| compound | symmetry | system | experimental value | functional | remark | result |
|---|---|---|---|---|---|---|
| VReS4 | P-6m2 | - | - | r2SCAN+rVV10 | doubtful: it includes the strain energy of another functional's geometry | formation energy per atom -0.8 eV atom⁻¹ |
| SiC (silicon carbide) | P-6m2, hexagonal | (0001)-plane biaxial strain: +1.2% | unstrained SiC (3C (zinc blende), F-43m): highest zone-centre phonon 797.5 cm⁻¹ (292 K, FTIR reflectance) | GFN1-xTB (tight binding) | without LO-TO splitting | highest Γ-point phonon frequency 829 cm-1 |
| Ta3GeSn2 | P3m1, trigonal | - | - | GGA-PBEsol | doubtful: it includes the strain energy of another functional's geometry | formation energy per atom 0.4 eV atom⁻¹ |
| Bi2MnCa | P4/nmm, tetragonal | +1.5% [110]/[001] shear strain | - | GGA-PBEsol | not the ground state | net spin moment 0.9 μB/atom |
| ordered Hf0.5Zr0.5N | P-6m2, hexagonal | (0001)-plane biaxial strain: +2.4% | - | GGA-PBEsol | doubtful | mean carrier speed at the Fermi energy 4.683 10⁵ m/s |
| ordered W0.5Mo0.5S2 | R3m, rhombohedral | - | - | PBE+D3(BJ) | - | average volume per atom 17 Å^3/atom |
| β-tin(IV) nitride | P6_3/m, hexagonal | - | Sn3N4 (γ, spinel, Fd-3m): band gap 1.55 eV | HSE06@PBE | - | calculated bandgap 1.3 eV |
| zinc blende beryllium sulphide | - | uniaxial strain ε = -0.75% along [001] | - | GGA-PBEsol | - | calculated smallest direct gap 5.538 eV |